Simulation summary

r2SCAN run on SrCaSb in I4/mmm finished: cell volume per atom = 34.7 Å^3/atom
LAK run on GaPbBi2 in Fm-3m finished: cell volume per atom = 32.4 Å^3/atom
r2SCAN run on MnIn₂SnO₆ in R3, rhombohedral finished: cell volume per atom = 12.4 Å^3/atom
HSE06 run on La2Ni3MnSn4 in P-4m2 (remark: not the ground state) finished: cell volume per atom = 21.1 Å^3/atom
r2SCAN+D4 run on β-indium monoselenide, (0001)-plane biaxial strain: +1% finished: cell volume per atom = 30.3 Å^3/atom
r2SCAN run on MgHgS₂ in Cm, monoclinic finished: cell volume per atom = 24.2 Å^3/atom
LDA run on C₁₀Br₈N₂ in P2₁/c, monoclinic finished: cell volume per atom = 19.2 Å^3/atom
PBEsol run on Ge₅SnS₅Se in P3m1, trigonal finished: cell volume per atom = 20.4 Å^3/atom
HSE06 run on Sc₆Bi₂SbTe₃ in C2/m, monoclinic, (001)-plane biaxial strain: -1.5% finished: cell volume per atom = 25.4 Å^3/atom
r2SCAN+D3(BJ) run on C₂H₈CdI₂N₄Te₂ in P2₁/c, monoclinic finished: cell volume per atom = 17.9 Å^3/atom
rigid-ion Morse (force field) run on barium dititanate in Pnma, orthorhombic, ε_[010] = -0.8%, uniaxial finished: cell volume per atom = 13.8 Å^3/atom [lab value: unstrained BaTi2O5 (C2): volume 12.70 Å³/atom (293 K, diffraction)]
PBEsol run on CsGeBiI₆ in P312, trigonal finished: cell volume per atom = 49.2 Å^3/atom
r2SCAN run on Ag₂CdSiSe₂Te₂ in Fmm2, orthorhombic, (001)-plane biaxial strain: +2% finished: cell volume per atom = 28.9 Å^3/atom
MACE-MPA-0 (machine-learned potential) run on Sc4SbS3 in I4/mmm finished: cell volume per atom = 19.8 Å^3/atom
SevenNet-0 (machine-learned potential) run on YNi₄B in P6/mmm, hexagonal, P = 2.5 GPa finished: cell volume per atom = 12.3 Å^3/atom
PET-OMAD-S (machine-learned potential) run on KBaP in F4̄3m, cubic finished: cell volume per atom = 36.0 Å^3/atom
HSE06+D3 run on C8H4N2 in P21/c finished: cell volume per atom = 11.4 Å^3/atom [lab value: volume 11.77 Å³/atom (293 K, diffraction)]
rev-vdW-DF2 run on CB₄Cl₆O in R3m, rhombohedral finished: cell volume per atom = 21.0 Å^3/atom [lab value: volume 22.69 Å³/atom (292 K, diffraction)]
BEEF-vdW run on La₂Ni₄InSi₃ in P4̄m2, tetragonal, ε_[100] = -1.5%, uniaxial finished: cell volume per atom = 17.4 Å^3/atom
PBEsol run on Ag₂As₂S₇ in C2/m, monoclinic finished: cell volume per atom = 23.1 Å^3/atom
PBEsol run on Cr₄ZnGa in P4/nmm, tetragonal (remark: not the ground state; doubtful) finished: cell volume per atom = 12.2 Å^3/atom
HSE06 run on KAlSeS in P1̄, triclinic, P1̄-type order, 71% pairs of dissimilar atoms finished: cell volume per atom = 29.5 Å^3/atom
r2SCAN+rVV10 run on GeSb4S7 in P-3m1, +1.5% biaxial strain in the (0001) plane finished: cell volume per atom = 23.8 Å^3/atom
PET-OMat-S (machine-learned potential) run on zinc-blende SiGe in F4̄3m, cubic finished: cell volume per atom = 22.0 Å^3/atom
SevenNet-l3i5 (machine-learned potential) run on Mn₆N in P3̄1m, trigonal finished: cell volume per atom = 10.5 Å^3/atom
r2SCAN run on In2GaAl5N8 in Cm finished: cell volume per atom = 11.7 Å^3/atom
CHGNet 0.3.0 (machine-learned potential) run on Fe8Pt6CoPd in P-1, at 10 GPa finished: cell volume per atom = 12.4 Å^3/atom
r2SCAN run on LaPtAu₂ in C2/c, monoclinic finished: cell volume per atom = 21.7 Å^3/atom
MACE-MPA-0 (machine-learned potential) run on YPtSiGe in Cmcm, orthorhombic finished: cell volume per atom = 19.2 Å^3/atom
PBEsol run on PtAu in R3̄m, rhombohedral finished: cell volume per atom = 15.9 Å^3/atom
BEEF-vdW run on Al₂MoC₂ in P6̄m2, hexagonal finished: cell volume per atom = 11.9 Å^3/atom
PBEsol run on Cs4RbLiO2Se in P4/mmm finished: cell volume per atom = 33.6 Å^3/atom